Computed values

Crystal  Symmetry  Theory  Remark  Highest zone-center phonon [cm-1]  expt.
weberite-type Sm3NbO7  C2221  r²SCAN  without LO-TO splitting  830  -
K2CaZrO4  C2/m  r²SCAN  without LO-TO splitting  579  -
N-phase sodium niobate  -  r2SCAN+rVV10  without LO-TO splitting  921  -
Ti2O3(CNO)2  P-1  r2SCAN+D4  without LO-TO splitting  2263  -
CsBTeS  C2/m  r2SCAN+rVV10  without LO-TO splitting  890  -
Ca3PN  R-3c  r²SCAN  without LO-TO splitting  466  -
Na2AgSb  Cmcm  r2SCAN+rVV10  without LO-TO splitting  211  -
Na3PaTe4  Cmmm  r2SCAN+rVV10  without LO-TO splitting  186  -
Na4HgSb2  R-3m  r2SCAN+rVV10  without LO-TO splitting  192  -
Rb2SnCl4  C2/m  r2SCAN+rVV10  without LO-TO splitting  209  -
BiGaO3  Pc  r²SCAN  without LO-TO splitting  821  -
LiMgAs  F-43m  HSE  without LO-TO splitting  323  -
YGaS2  R-3m  r2SCAN+rVV10  without LO-TO splitting  265  -
rubidium germanium chloride  P21/m  HSE  without LO-TO splitting  323  -
lithium zinc phosphide  F-43m  r2SCAN+rVV10  without LO-TO splitting  384  highest zone-centre phonon 363 cm⁻¹ (Raman scattering)
NbMoO5(OH)  Pc  r²SCAN  without LO-TO splitting  3585  -
Sn3Se2Br2  R-3m  r2SCAN+rVV10  without LO-TO splitting  169  -
Na5Sr4Nb7O24  R3  r²SCAN  without LO-TO splitting  893  -
zirconium germanate  I41/a  r²SCAN  without LO-TO splitting  794  highest zone-centre phonon 802 cm⁻¹ (powder, Raman spectroscopy)
Cs5AgCl4  R-3m  r²SCAN  without LO-TO splitting  144  -
selenium dioxide  Ama2  r²SCAN  without LO-TO splitting  931  -
RhAsTe  P213  r²SCAN  without LO-TO splitting  245  -
rhombohedral cesium germanium chloride  -  HSE  without LO-TO splitting  258  highest zone-centre phonon 237 cm⁻¹ (powder, unpolarised Raman)
cubic CsSnBr3  Pm-3m  r2SCAN+rVV10  without LO-TO splitting  58  -